Computed values

* RuGdPH (space group P4/nmm, #129): r2SCAN theoretical bandgap energy 0.0 eV
* Bi2S3 (space group R-3m, #166): HSE06+D3 theoretical bandgap energy 1.1 eV [experimental value: Bi2S3 (Pnma): band gap = 1.29 eV (powder, diffuse reflectance)]
* GaPtCa (space group Pnma, #62): PBE theoretical bandgap energy 0.0 eV
* Ba12Ho7AlO24 (space group P-1): DD-r2SCANH (remark: 4f levels left out) theoretical bandgap energy 5.8 eV
* LiH2PO4 (space group P21, #4): HSE06 theoretical bandgap energy 7.4 eV
* Na4SiO4 (space group Fddd): HSE06 theoretical bandgap energy 4.7 eV
* CdCu2O2 (space group P41212, #92): HSE06 theoretical bandgap energy 1.3 eV
* PbCu2SiS4 (space group Ama2): HSE06 theoretical bandgap energy 2.2 eV [experimental value: PbCu2SiS4 (α, trigonal): band gap = 1.69 eV]